We ran DFT (PBEsol) on the neutral Ga vacancy (VGa) in GaSi3C3N (Pm, #6) (32-atom host supercell) (remark: doubtful: the moment doesn't fit the electron count, so bands are partly filled on this k-mesh) and found that its net spin magnetic moment per cell is 1.785 μB and its largest single-site spin moment (m_max) is 0.393 μB.
We ran DFT (PBEsol) on CdZn2Se3(0 1 0) (Cc, #9) (18.4 Å slab) and found that its surface formation energy is 0.38 J/m2.
Measurements on bulk BaSF (C2/m) find a band gap of 2.7 eV (optical reflectance). When BaSF(1 0 0) (C2/m, #12) (8.8 Å slab) is calculated with HSE06 hybrid DFT, the calculated energy band gap is 2.77 eV.
We ran HSE06 hybrid DFT on a substitutional Re impurity at the Ca site (ReCa) in pyrochlore calcium pyrotantalate (1 out of 8) and found that its energy of substitution is 7.92 eV.